Computed values

| Crystal | Symmetry | Case | Theory | Remark | Result | experimental value |
|---|---|---|---|---|---|---|
| Sn2Zn3Te5 | I-4m2 | - | DFT-LDA | - | heat of formation -0.05 eV per atom | - |
| delta-GaSe | P63mc | +2% uniaxial strain along [11-20] | r2SCAN+D3(BJ) | - | calculated minimum vertical band gap 1.279 eV | GaSe (P63mc): band gap = 3.0 eV (film, 2 layers, 77 K, scanning tunnelling spectroscopy) |
| zircon-type LuPO₄ | - | +3% uniaxial strain along [001] | r2SCAN meta-GGA | - | min. optical phonon freq. at Γ (imag. as negative) 125.9 cm⁻¹; κl,avg (300 K) 11.71 W m-1 K-1; lattice thermal conductivity perpendicular to the c axis at 300 K 11.34 W m-1 K-1; c-axis κ_lat at 300 K 12.46 W m-1 K-1; average κL at 300 K (isotopically pure) 11.73 W m-1 K-1 | unstrained LuPO4 (I41/amd): thermal conductivity = 11.97 W/(m K) (polycrystal, 98% dense, 293 K, from thermal diffusivity and specific heat) |
| CuAl₃P₂Se₂ | P4̄m2, tetragonal | - | DFT (PBEsol) | - | min. optical phonon freq. at Γ (imag. as negative) 60.06 cm⁻¹ | - |
| BaHfS3 | C2/m | - | r2SCAN meta-GGA | - | length of lattice vector a 12.04 angstrom; unit cell dimension b 6.917 angstrom; lattice constant c 6.303 angstrom; density 5.303 g/cc; avg. NN distance rNN 2.664 angstrom; conventional unit-cell parameter β 100.7 ° | - |
| wurtzite InP | - | -4.5% biaxial strain in the (10-10) plane, other dimensions held | GW (G₀W₀@r2SCAN) | - | calculated band gap 1.82 eV | InP (P63mc): band gap = 1.42 eV (nanostructure, 300 K, photoluminescence) |
| Pb₂SeTe | Pmc2₁, orthorhombic | - | DFT (PBEsol) | - | heat of formation -0.31 eV per atom | - |
| magnesium lead selenide (MgPb₄Se₅) | Immm, orthorhombic | - | DFT (PBEsol) | doubtful | average high-frequency dielectric constant 17.89; isotropically averaged refractive index n(λ → ∞) 4.230 | - |